Simulation summary

formula, symmetry, case, experimental value, theory, result
Ni3PtSi8, "Cmmm, #65", -, -, GGA-PBEsol, density 5.971 g/cc; average nearest-neighbor distance ⟨dNN⟩ 2.349 Å; lattice parameter a 7.719 Å; unit cell dimension b 11.12 Å; unit-cell edge length c 3.860 Å; mean bond length between the Pt site and its 8 nearest neighbours 2.458 Å
1T-ferrous chloride, "P-3m1, #164", -, "FeCl2 (R-3m): saturation moment per atom = 1.467 μB (single crystal, in a saturating field, 4.2 K, saturation magnetisation above the metamagnetic transition)", DFT-LDA, magnetic moment 0.0 μB per atom
GeSi9, I-4, -, -, GGA-PBEsol, enthalpy of formation 0.0 eV atom⁻¹
cadmium chloride (CdCl2), "R-3m, #166", biaxially strained by +2% in the (0001) plane, "unstrained CdCl2 (R-3m): band gap = 6.4 eV (single crystal, near-normal-incidence reflectance)", GW (G0W0@PBE), computed bandgap energy 5.2 eV
Al2GaInO6, "Cm, #8", -, -, MACE-MPA-0 (machine-learned potential), wavenumber of the lowest-lying optical phonon at the Brillouin zone centre (negative if imaginary) 78.84 cm-1
SnTiBa2O6, "P4mm, #99", biaxially strained by -2% in the (001) plane, -, GGA-PBE, relative change in the (001) interplanar spacing 2.048 %
hafnium silicate (HfSiO4), "I-4m2, #119", lattice parameters set to HfTiO4 values, unstrained HfSiO4 (amorphous): band gap = 6.0 eV, LAK, computed bandgap energy 4.3 eV
InTlCs2F6, "Fm-3m, #225", -, -, GGA-PBE, volume 22 Å³ per atom